Computed values

We ran SevenNet-l3i5 (machine-learned potential) on Cd5S4Se in R3m (-1.6% biaxial strain in the (10-10) plane) and found that its volume is 27 Å³/atom.

We ran PBEsol on Pb2AsTaO6 in Amm2 (+2% uniaxial strain along [001]) and found that its maximum first-shell As–neighbour separation r_max is 1.793 Å and its average transverse strain is -0.219 %.

When MnP-type NiSi in Pnma is calculated with MACE-MPA-0 (machine-learned potential), the volume is 12 Å³/atom. Measurements on it find a volume of 12.15 Å³/atom (diffraction).

We ran PBE on Nb2Cu2O7 in C2 (remark: doubtful) and found that its ΔE_f is -1.9 eV per atom.